DFT results

compound & symmetry & system & functional & theoretical VBM–CBM gap [eV] & observed \\
\hline
tetragonal WO$_3$ & P4/ncc & at 8 GPa & HSE06@PBE & 2.9 & WO3 (P21/c) at ambient pressure: band gap = 2.8 eV (approximate) \\
GeZrO$_4$ & P$\bar{4}$m2 & - & GW (G0W0@PBE) & 2.0 & - \\
GaIn$_2$As$_3$ & P3m1 & - & PBEsol+D3(BJ) & 0.0 & - \\
Cs2Sn2Cl3Br3 & Pmm2 & +1.2% biaxial strain in the (001) plane & DFT-HSE06 & 1.5 & unstrained CsSnCl1.5Br1.5 (alloy, Pm-3m): band gap = 2.26 eV (diffuse reflectance) \\
ordered GeS$_{0.25}$Se$_{0.75}$ & Pm & - & HSE06@PBE & 1.2 & GeS0.25Se0.75 (alloy, Pnma): band gap = 1.27 eV (nanostructure, diffuse reflectance) \\
Co4GeSn & P-6m2 & at 7.5 GPa & DFT-r2SCAN & 0.0 & - \\
HfZrMoSe6 & - & sheet & DFT-HSE06 & 0.0 & - \\
Ta$_2$MoOs & Fm$\bar{3}$m & - & DFT-PBEsol & 0.0 & - \\
PdSiC & F-43m & - & TPSS & 0.0 & - \\
NbCo$_2$ & P6$_4$22 & at 4.5 GPa & optB88-vdW & 0.0 & NbCo2 (MgCu2 type, Fd-3m) at ambient pressure: band gap = 0 eV (a metal, no gap) \\
CrSi$_2$ & P6$_4$22 & at 1.5 GPa & GW (G0W0@PBE) & 0.5 & CrSi2 (C40, P6222) at ambient pressure: band gap = 0.35 eV (thermal gap, resistivity and Hall effect) \\
ScHO$_2$ & Cmc2$_1$ & at 6 GPa & GW (G0W0@PBE) & 6.8 & - \\
SrHBr & P4/nmm & - & HSE06@PBE & 4.8 & - \\
h-BN & P6$_3$/mmc & (0001)-plane biaxial strain: +0.5% & rev-vdW-DF2 & 3.4 & unstrained BN (hexagonal, P63/mmc): band gap = 6.4 eV (approximate) \\
Cu$_3$Te$_2$ & P4mm & (001)-plane biaxial strain: +4.5% & RPBE & 0.0 & - \\
tetradymite-type Sb$_2$SeTe$_2$ & - & - & DFT-PBEsol & 0.0 & band gap = 0.34 eV (296 K, optical transmission) \\
wolframite NiWO$_4$ & - & opposite spins on successive (001) layers & DFT-HSE06 & 3.8 & NiWO4 (wolframite, P2/c): band gap = 2.97 eV \\
SiAl$_2$ & P$\bar{3}$m1 & - & DFT (LDA) & 0.0 & - \\
Si$_5$C$_3$Ge$_2$ & R3m & under +3.38% shear between [0001] and [1$\bar{1}$00] & GFN1-xTB (tight binding) & 0.0 & - \\
orthorhombic CoTe$_2$ & - & - & DFT (LDA) & 0.0 & band gap = 0 eV (a metal, no gap) \\
CaCN$_2$ & R$\bar{3}$m & +1% biaxial (0001) strain at constant perpendicular cell length & PBE0@PBE & 5.5 & - \\
MnFePtNi$_5$ & Pmmm & - & LAK & 0.0 & - \\
Sr$_2$ZrHfO$_6$ & Amm2 & - & DFT-PBE & 3.6 & - \\
TiSSe & P3m1 & lattice fixed to that of HfSSe & DFT-r2SCAN & 0.5 & - \\